rock-salt LaSb in Fm-3m by r2SCAN meta-GGA → density of states within about 0.4 eV of the Fermi level 0.106 states/eV per atom
CdZn3O4 in Amm2, orthorhombic by SevenNet-l3i5 (machine-learned potential) → formation energy -1.28 eV per atom
Sc2InAlN4 in Pmm2, orthorhombic, Cd-on-Al substitution, substituted fraction x = 1/4 by r2SCAN meta-GGA → lattice constant a 3.186 Å, lattice constant b 4.548 Å, lattice constant c 6.279 Å, mean distance from the doped site to its 6 nearest neighbours 2.385 Å, change in volume per atom 2.790 %
GeSi3O8 in C2/m, monoclinic, neutral Si vacancy (site 1 of 2), 36-site supercell, all Δμ = 0 relative to the elemental phases by DFT (PBE) (remark: doubtful: it includes the strain energy of another functional's geometry) → formation energy 13.37 eV
ScGa3Al2N6 in Cm, monoclinic by SevenNet-l3i5+D3(BJ) (machine-learned potential) → bulk modulus 176 GPa
gamma-InSe, Ga-on-In substitution (site 2 of 2), substituted fraction x = 1/14 by PBE+D3(BJ) → lattice constant a 4.002 Å, lattice constant c 24.92 Å, mean distance from the doped site to its 4 nearest neighbours 2.531 Å, change in volume per atom -1.110 %
GaAlSb2 in R3m, rhombohedral by DFT (PBEsol) → calculated gap between filled and empty levels 0.198 eV
LiCaP in P-62m, hexagonal by r2SCAN meta-GGA (remark: doubtful: it includes the strain energy of another functional's geometry) → formation energy -1.19 eV per atom
Bi4S3Te3, P-on-S substitution (3-fold site) in a sheet, substituted fraction x = 1/6 by DFT (PBE) (remark: doubtful: the moment doesn't fit the electron count, so bands are partly filled on this k-mesh) → net spin moment of the cell 0.834 μB, largest spin moment on one atom 0.190 μB
RbPb2PBr2 in P-6m2, Se substituting for Br, 12.5% Se by DFT (PBE) (remark: doubtful: the moment doesn't fit the electron count, so bands are partly filled on this k-mesh) → net spin moment of the cell 0.735 μB, largest spin moment on one atom 0.130 μB
Sn5SSe9 in P3m1, trigonal, Sb-on-Se substitution (site 8 of 9), substituted fraction x = 1/27 by PBEsol+D3(BJ) (remark: doubtful: it includes the strain energy of another functional's geometry) → substitution energy 1.34 eV
MgO in F-43m by rigid-ion Morse (force field) → highest zone-centre vibration of the computed cell 582.6 cm⁻¹
Sb2S3 in Pnma, orthorhombic by r²SCAN+D4 (remark: doubtful: it includes the strain energy of another functional's geometry) → formation energy -0.36 eV per atom; vs measured: formation enthalpy = -0.3269 eV/atom (298 K)
TaNbAsP (010) surface in Imm2, orthorhombic, d_slab = 8.5 Å by DFT (PBE) → density of states within about 0.2 eV of the Fermi level 0.700 states/eV per atom
Au3CuSn4 in P-3m1, trigonal, In-on-Sn substitution (next to 3 Au and 3 Cu), substituted fraction x = 1/16 by PET-OMat-S (machine-learned potential) → substitution energy -0.09 eV
HfZrO4 in P21/c, monoclinic by DFT (PBE) → volume 12.8 Å³ per atom
GeSn3 in P2/m, monoclinic, Ga-on-Sn substitution (next to 1 Ge and 3 Sn), 16.7% Ga substitution by DFT-LDA → density of states within about 0.4 eV of the Fermi level 0.266 states/eV per atom
Ta, (001) thin film, around 10 angstroms thick, outermost tantalum swapped out for gold by DFT (PBE) → mean distance to the nearest neighbour 2.848 Å, height between the outermost atoms 8.104 Å, distance from a replaced site to the nearest atom of the rest of the film 2.842 Å
Ge5SiN8 in F-43m by HSE06@PBE → calculated widest gap near the Fermi level 3.028 eV, calculated gap between filled and empty levels 3.028 eV
YScN2 in P4/nmm, (100) surface, 10.1 Å film by SCAN → ionization energy 3.09 eV
LiSbS2 in P21/m, monoclinic by r2SCAN meta-GGA → formation energy -0.77 eV per atom
Ag2LiZn in P4/mmm, tetragonal by DFT (PBEsol) (remark: doubtful) → density of states within about 0.4 eV of the Fermi level 0.313 states/eV per atom, energy of mixing from AgZn and AgLi in the Pm-3m structure -43.47 meV/atom
AgTlTe (010) surface in Pnma, orthorhombic, d_slab = 7.4 Å by DFT (PBEsol) (remark: doubtful: it includes the strain energy of another functional's geometry) → surface energy 0.28 J/m²
SrGaAl2As in P3m1, trigonal by DFT (PBEsol) → formation energy -0.39 eV per atom
alpha-SnO in P4/nmm, tetragonal, 2D form, number of layers: 2 by PBE+D3(BJ) → mean distance to the nearest neighbour 2.244 Å, height between the outermost atoms 7.167 Å, mean spacing of the layers 4.817 Å
Mo2S3Se in P-3m1, neutral Se-on-S antisite (site 2 of 3), 36-atom cell by DFT-LDA → calculated widest gap near the Fermi level 0.515 eV, calculated gap between filled and empty levels 0.515 eV; vs measured: Mo2S3Se (alloy, P63/mmc): optical gap = 1.79 eV (1 layer, photoluminescence)
WGeSi in I4mm, V substituting for W, 20% V by DFT (PBEsol) → density of states within about 0.4 eV of the Fermi level 0.259 states/eV per atom
GeSi2N4 in Cc, monoclinic, neutral N vacancy (site 1 of 4), 28-site supercell, all Δμ = 0 relative to the elemental phases by RPBE+D3 (remark: doubtful: it includes the strain energy of another functional's geometry) → formation energy 3.81 eV
Li2CO3 in C2/m, monoclinic by DFT (PBEsol) → density 2.305 g/cm³, mean distance to the nearest neighbour 1.545 Å, lattice constant a 8.467 Å, lattice constant b 4.872 Å, lattice constant c 5.306 Å, β of the conventional cell 103.5 °; vs measured: Li2CO3 (monoclinic, C2/c): density = 2.11 g/cm³
ZnSnSi2O7 in C2 by DFT (PBEsol) → lattice constant a 6.527 Å, lattice constant b 8.350 Å, lattice constant c 4.715 Å
Al2AsSb in R3m by SCAN (remark: doubtful: it includes the strain energy of another functional's geometry) → formation energy -0.35 eV per atom
In2Al3As5 (100) surface in Imm2, orthorhombic, d_slab = 8.3 Å by PET-OMAD-S+D3(BJ) (machine-learned potential) → surface energy 0.92 J/m²